First-principles data

Task: estimate the r²SCAN result for tetragonal Na3MgPd2Cd4 (P4/mbm).
Answer: volume 22 Å^3/atom

Task: estimate the GGA-PBE result for MgZnSn (F-43m).
Answer: volume 22 Å^3/atom

Q: What does r²SCAN give for rhombohedral silicon(IV) oxide (R-3)?
A: The volume is 18 Å^3/atom.
When SiO2 (P3121) is measured, the volume is 12.58 Å³/atom (diffraction).

Task: estimate the r²SCAN result for SrLa3GeSe3 (Pm-3m) (element: La).
Answer: La EFG V_zz -10.53 10²¹ V/m², η_Q(La) 0.00, C_Q(¹³⁹La) 52.47 MHz and highest zero-field ¹³⁹La quadrupole resonance frequency 11.24 MHz

Task: estimate the r2SCAN+rVV10 with independent particles and G0W0's gap result for trigonal Nb3TeBr7 (P3m1) (remark: on G0W0's gap).
Answer: theoretical maximum solar cell efficiency for a film 500 nm thick 30.7 %

Q: What does r²SCAN give for trigonal ScGa3Al2 (P-3m1)?
A: The mean interband contribution to Im ε between 800 and 2500 nm is 79.8, the ⟨σ_abs⟩/V over the 700–1350 nm band for a small sphere in H₂O is 2.3 μm² per μm³ and the ⟨σ_abs⟩/V over the 400–700 nm band for a small sphere in H₂O is 7.0 μm² per μm³.

Task: estimate the Boltzmann equation in r2SCAN+D4 result for tetragonal LaBiOSe2 (P4/nmm).
Answer: BTE-calculated mean phonon thermal conductivity κ_ph at 300 K using the r²SCAN functional 2.56 W m⁻¹ K⁻¹

Task: estimate the r2SCAN+rVV10 result for tetragonal Ba3Zr2Se3S4 (I4/mmm).
Answer: ε_s 46